First-principles data

TiHfCN [R3m, #160], +3.6% axial strain along [1-100] at fixed cross-section / DFT-PBEsol / computed bandgap energy 0.00 eV
NbTiSe3Te [P3m1, #156] / LDA+SOC / computed bandgap energy 0.00 eV
Ni3TeP3Cl3 [R3, #146], uniaxial strain ε = -0.8% along [0001] / PBE+D3(BJ) / computed bandgap energy 0.00 eV
3C-SiC, (111) plane strained biaxially by -1% / hybrid DFT (HSE06) / computed bandgap energy 2.32 eV [expt.: unstrained SiC (beta, F-43m): band gap 2.4 eV]
WMo3Se2Te6 [Pm], +1% biaxial strain in the (001) plane, other dimensions held / HSE06@PBE / computed bandgap energy 1.10 eV
ordered CdSe0.5Te0.5 [P3m1, #156], (0001) plane strained biaxially by +3% / DFT (r2SCAN) / computed bandgap energy 0.69 eV
TlAl2P3 [I-4m2, #119] / HSE03 / computed bandgap energy 1.59 eV
ordered Sb2S1.5Se1.5 [P21/m, #11] / hybrid DFT (HSE06) / computed bandgap energy 1.36 eV [expt.: Sb2S1.5Se1.5 (alloy, Pnma): band gap 1.33 eV (nanostructure, optical absorption)]
ordered Mg0.5Zn0.5O [P-4m2, #115] / GW (G0W0@PBE) / computed bandgap energy 3.76 eV [expt.: Mg0.5Zn0.5O (alloy): band gap 4.5 eV (film)]
BiSb3Se6, ultrathin sheet / DFT-PBE / computed bandgap energy 0.59 eV
ordered Cs0.6Rb0.4Br0.4I0.6 [I4/mmm, #139] / HSE06+D3(BJ) / computed bandgap energy 4.81 eV
Y2S2Te [I41md, #109] / DFT-PBE / computed bandgap energy 1.86 eV
Pd2V2GeSi3 [Pm] / vdW-DF-cx / computed bandgap energy 0.00 eV
AgCuNiSn [F-43m, #216], under biaxial strain of +1.5% in the (001) plane, other dimensions fixed / PW91 / computed bandgap energy 0.00 eV
Fe [Fm-3m, #225], (001) plane strained biaxially by -0.8% / DFT-PBE (remark: doubtful) / computed bandgap energy 0.00 eV [expt.: unstrained Fe (phase not stated): band gap 0 eV (a metal, no gap)]
CdMgSSe [R3m] / rSCAN / computed bandgap energy 1.89 eV